Task: estimate the MACE-MPA-0 (machine-learned potential) result for FeAl2 (space group Pmmm).
Answer: volume 15.2 Å³ per atom

Task: estimate the DFT-PBEsol result for tetratantalum hafnium pentacarbide (space group C2/m).
Answer: shortest Hf–X distance (X in the first shell) 2.259 angstrom and longest Hf bond length in the first coordination shell 2.265 angstrom

Task: estimate the PBE+U result for cubic CaVO3 (under 6 GPa) (remark: doubtful).
Answer: largest atomic spin magnetic moment 1.093 Bohr magnetons

Task: estimate the DFT-PBE result for SbGe2BiSe5 (space group P3m1).
Answer: density of states within about 0.2 eV of the Fermi energy 0.123 states/eV per atom

Task: estimate the revPBE result for Ca3VO4 (space group Pm-3m).
Answer: largest atomic spin magnetic moment 2.541 Bohr magnetons

Q: What does PET-OMat-S (machine-learned potential) give for CoSO4 (space group Cmcm)?
A: The volume is 11.5 Å³ per atom.
As measured, CoSO4 (Pnma) has a volume of 11.45 Å³/atom (diffraction).

Q: What does DFT-PBE give for Ba4Hf2ZrTiO12 (space group I4mm) (uniaxial strain ∥ [100]: -1.5%, transverse dimensions constant)?
A: The mean distance to the closest neighbouring atom is 2.209 angstrom, the shortest Ti–X distance (X in the first shell) is 1.927 angstrom and the longest Ti bond length in the first coordination shell is 2.123 angstrom.

Q: What does DFT-PBE give for CaMn2PAs (space group P3m1) (under 2 GPa) (remark: doubtful)?
A: The density of states within about 0.2 eV of the Fermi energy is 0.364 states/eV per atom.